formula & space group & method & elastic Debye temperature θ$_D$ [K] & measured \\
\hline
VMnCoPt & Pmmm & LDA & 531.0 & - \\
bcc Fe & Im$\bar{3}$m & r2SCAN & 427.1 & Debye temperature 464 K (single crystal, from elastic constants, from literature single-crystal elastic constants) \\
LuAgOSe & P4/nmm & r2SCAN & 274.7 & - \\
MgP$_2$O$_6$ & P$\bar{3}$1m & PBEsol & 876.9 & - \\
Bi1 Ca2 Hf1 O6 & P2$_{1}$/c & SevenNet-l3i5 (machine-learned potential) & 434.8 & - \\
In3B2As5 & Imm2 & PET-OMAD-S (machine-learned potential) & 309.4 & - \\
MoRuSi & Pnma & PBEsol & 424.4 & - \\
Na$_2$FeSnS$_4$ & Fmm2 & PET-OMat-S (machine-learned potential) & 197.3 & - \\
Sr$_2$NaAuO$_4$ & P4/mmm & PBEsol & 374.2 & - \\
VIr2Zn & P4/mmm & PBEsol & 362.1 & - \\
CsSbF4 & C2 & r2SCAN & 137.5 & - \\
ZnPo & P63mc & PBEsol & 164.1 & - \\
BiNbO$_4$ & I4$_1$/amd & PBEsol & 306.9 & - \\
bridgmanite (MgSiO3) & Pnma & r2SCAN & 1080 & Debye temperature 1080 K (300 K, from elastic constants, from Brillouin sound velocities of Yeganeh-Haeri) \\
Nb$_2$Sn & I4/mmm & r2SCAN & 382.8 & - \\
ordered GaP$_{0.4}$As$_{0.4}$Sb$_{0.2}$ & C2 & GFN1-xTB (tight binding) & 292.9 & - \\
Li5PTe & P4/mmm & LDA & 431.9 & - \\
MoPtGe & Pnma & r2SCAN & 324.5 & - \\
PtSi$_2$ & Pnnm & r2SCAN & 393.4 & - \\
KCO$_2$H & Cmcm & PBEsol & 310.2 & - \\
KZnInCl$_6$ & P312 & optPBE-vdW & 191.5 & - \\
Ga$_3$AlPBi$_3$ & Pmm2 & r2SCAN & 228.7 & - \\
Ba$_2$PtCu & P2$_1$/m & PET-OMAD-S (machine-learned potential) & 155.0 & - \\
LiCoFeO$_3$ & C2 & PET-OMat-S (machine-learned potential) & 586.3 & - \\